DFT (PBEsol) gives LuGa2AlO6 (R3, #146) a volume of 10 Å³ per atom.
PET-OMat-S (machine-learned potential) gives PtNi4Zn5 (C2/m) (-3% uniaxial strain along [100]) a volume of 13 Å³ per atom.
PET-OMAD-S (machine-learned potential) gives Rb2InCuCl6 (Fm-3m) a volume of 25 Å³ per atom.
PET-OMat-S (machine-learned potential) gives In7P6As (R3m) (+1.6% biaxial strain in the (0001) plane) a volume of 28 Å³ per atom.
DFT-LDA gives alpha-LiAlO2 (R-3m, #166) a volume of 8 Å³ per atom. When LiAlO2 (P41212) is measured, the volume is 10.52 Å³/atom (diffraction).
PBE+D3(BJ) gives Mo3ReS8 (P-6m2) (+1.6% biaxial strain in the (0001) plane) a volume of 18 Å³ per atom.
DFT-LDA gives ScTaO4 (P-4m2, #115) a volume of 10 Å³ per atom.
DFT (PBEsol) gives CoPb3S4 (Cmmm) (remark: not the ground state) a volume of 22 Å³ per atom.
MACE-MPA-0 (machine-learned potential) gives CdHg2Se3 (P3m1, #156) a volume of 31 Å³ per atom.
CHGNet 0.3.0 (machine-learned potential) gives BaCaMn2O6 (P4/mmm, #123) (remark: not the ground state) a volume of 12 Å³ per atom.
optB88-vdW gives LiIrAl2 (Fm-3m, #225) a volume of 14 Å³ per atom. Measurements on LiIrAl2 (Fm-3m) find a volume of 13.54 Å³/atom (diffraction).
DFT-LDA predicts that ZrNbN2 (I4_1/amd, #141) has a volume of 11 Å³ per atom.